{"formula": "rhombohedral MnS2", "sg": "#166", "case": "(0001) biaxial strain, ε = +1.2%", "expt.": "unstrained MnS2 (Pa-3): band gap = 2.0 eV (approximate value quoted from Zhou et al.)", "xc": "r2SCAN+rVV10", "computed VBM–CBM gap [eV]": 0.50}
{"formula": "tetragonal Pd2VNb", "sg": "#123", "xc": "optB88-vdW", "computed VBM–CBM gap [eV]": 0.00}
{"formula": "trigonal InHgRbF6", "sg": "#149", "xc": "SevenNet-0 (machine-learned potential)", "V/N [Å³/atom]": 20.7}
{"formula": "trigonal AgC2N3", "sg": "P3121", "case": "+1% uniaxial strain along [1-100]", "xc": "r2SCAN meta-GGA", "lowest q = 0 optical phonon frequency ν_opt (minus sign if imaginary) [cm^-1]": 11.16, "relative permittivity ε_r (electronic contribution, averaged over directions)": 3.604, "direction-averaged n(0)": 1.898}
{"formula": "orthorhombic Al2RhZr", "sg": "#63", "xc": "DFT (PBEsol)", "near-Fermi-level density of states (DOS, window half-width ≈ 0.2 eV) [states/eV per atom]": 0.611, "VRH shear modulus G [GPa]": 59.80, "Young's modulus (Voigt–Reuss–Hill average) [GPa]": 157.5, "Hill-averaged Poisson ratio": 0.317, "aggregate compressional wave velocity V_P [km s⁻¹]": 5.991, "transverse sound velocity v_t of the polycrystalline aggregate [km s⁻¹]": 3.103}
{"formula": "tetragonal PdCoP", "sg": "#129", "xc": "r2SCAN meta-GGA", "ρ_0λ along c [10⁻¹⁶ Ω m²]": 33.61}
{"formula": "tetragonal WMoS6", "sg": "#103", "xc": "DFT-LDA", "direction-averaged hole mass m_h (harmonic mean) [m_e]": 0.926}
{"formula": "rhombohedral GaCoBa2", "sg": "#160", "case": "+1% [11-20] uniaxial strain", "xc": "r2SCAN+rVV10", "V/N [Å³/atom]": 34.6}
{"formula": "monoclinic SnPdPt", "sg": "#12", "xc": "optPBE-vdW", "V/N [Å³/atom]": 17.9}
{"formula": "trigonal In2Au2MgSr", "sg": "#164", "xc": "DFT (PBEsol)", "formation energy [eV/atom]": -0.53}
{"formula": "bcc Ba", "expt.": "C44 = 9.5 GPa (single crystal), Poisson's ratio = 0.28 (A2, 298 K), longitudinal speed of sound = 2080 m/s (295 K), transverse speed of sound = 1160 m/s (295 K), Debye temperature = 110.5 K", "xc": "DFT (PBEsol)", "C44 [GPa]": 11.28, "Hill-averaged Poisson ratio": 0.213, "aggregate compressional wave velocity V_P [km s⁻¹]": 2.120, "transverse sound velocity v_t of the polycrystalline aggregate [km s⁻¹]": 1.280, "Debye temperature derived from elastic moduli [K]": 108.8}
{"formula": "MoTi2Al", "sg": "Fm-3m", "xc": "DFT (PBEsol)", "lowest q = 0 optical phonon frequency ν_opt (minus sign if imaginary) [cm^-1]": 165.1}
{"formula": "Li2ZnThTe4", "sg": "P2/m", "xc": "optB86b-vdW", "remark": "doubtful: it includes the strain energy of another functional's geometry", "formation energy [eV/atom]": -0.84}
{"formula": "tetragonal Sn2GaPtBa", "sg": "#107", "xc": "r2SCAN+SOC", "formation energy [eV/atom]": -0.73}
{"formula": "cubic InCoMn2", "sg": "#216", "case": "(111) biaxial strain, ε = -0.5%", "xc": "DFT (PBEsol)", "remark": "not the ground state", "lowest q = 0 optical phonon frequency ν_opt (minus sign if imaginary) [cm^-1]": 154.6}
{"formula": "Ba2AlNbO6", "sg": "Fm-3m", "xc": "HSE06 hybrid DFT", "remark": "doubtful", "direction-averaged hole mass m_h (harmonic mean) [m_e]": 1.200}
{"formula": "cubic AlZrSr2O6", "sg": "#225", "xc": "r2SCAN meta-GGA", "remark": "without LO-TO splitting", "highest-frequency Γ mode without LO–TO splitting [cm^-1]": 799}
{"formula": "tetragonal ZnPdRhHf", "sg": "#119", "case": "lattice parameters set to HfRhNiZn values", "xc": "r2SCAN meta-GGA", "computed VBM–CBM gap [eV]": 0.00}
{"formula": "tetragonal MgCa2F6", "sg": "#139", "xc": "OFR2", "formation energy [eV/atom]": -3.64}
{"formula": "monoclinic Sn2ZnMgSe3Te", "sg": "#8", "xc": "r2SCAN meta-GGA", "transverse sound velocity v_t of the polycrystalline aggregate [km s⁻¹]": 1.685, "Debye temperature derived from elastic moduli [K]": 184.0}
{"formula": "tetragonal In3P2Sb", "sg": "#115", "xc": "WC", "remark": "doubtful: it includes the strain energy of another functional's geometry", "formation energy [eV/atom]": -0.12}
{"formula": "C40 TaSi2", "sg": "#181", "expt.": "resistivity = 40.1 μΩ cm (CrSi2 type, single crystal, in the basal plane, 298 K), resistivity = 20.2 μΩ cm (CrSi2 type, single crystal, along c, 298 K)", "xc": "r2SCAN meta-GGA", "phonon-induced electrical resistivity parallel to the basal plane at 300 K [μΩ-cm]": 38.02, "300 K lattice-scattering resistivity along c [μΩ-cm]": 21.00, "electron-phonon mass enhancement parameter λ": 0.389, "mean free path l_e of conduction electrons at 300 K [nm]": 8.253}
{"formula": "orthorhombic NiRuCoAl", "sg": "#47", "xc": "HSE06 hybrid DFT", "remark": "doubtful; without LO-TO splitting", "highest-frequency Γ mode without LO–TO splitting [cm^-1]": 374}
{"formula": "monoclinic Sn2ZnC3N6", "sg": "#12", "case": "at 16 GPa", "xc": "HSE06 hybrid DFT", "a [Å]": 5.475, "lattice parameter b [Å]": 10.86, "cell length c [Å]": 5.231, "density [g/cm^3]": 4.952, "⟨d_NN⟩ [Å]": 1.472, "average Sn-site bond length (6 nearest neighbors) [Å]": 2.441}
{"formula": "trigonal SnSi3Ge4", "sg": "#156", "case": "at 0.5 GPa", "xc": "r2SCAN meta-GGA", "V/N [Å³/atom]": 22.9}
{"formula": "trigonal TiHf2SiC4", "sg": "#156", "xc": "DFT (PBEsol)", "formation energy [eV/atom]": -0.12}
{"formula": "orthorhombic Zn3CdSe3Te", "sg": "#25", "xc": "Stillinger-Weber (force field)", "lowest q = 0 optical phonon frequency ν_opt (minus sign if imaginary) [cm^-1]": 62.35}
{"formula": "orthorhombic TlRb2PO4", "sg": "#44", "xc": "r2SCAN meta-GGA", "computed VBM–CBM gap [eV]": 4.20}
{"formula": "monoclinic Ga4SrO7", "sg": "#15", "case": "under uniaxial strain of +1.5% in the [010] direction, other dimensions fixed", "xc": "HSE06 hybrid DFT", "computed lowest direct bandgap [eV]": 4.282}
{"formula": "Ga3BP4", "sg": "P-4m2", "xc": "r2SCAN meta-GGA", "V/N [Å³/atom]": 17.9}
{"formula": "BaAgAl3", "sg": "I4mm", "xc": "DFT (PBEsol)", "V/N [Å³/atom]": 22.8}
{"formula": "tetragonal Na2RbCsS2", "sg": "#99", "xc": "DFT (PBEsol)", "bulk modulus K [GPa]": 24}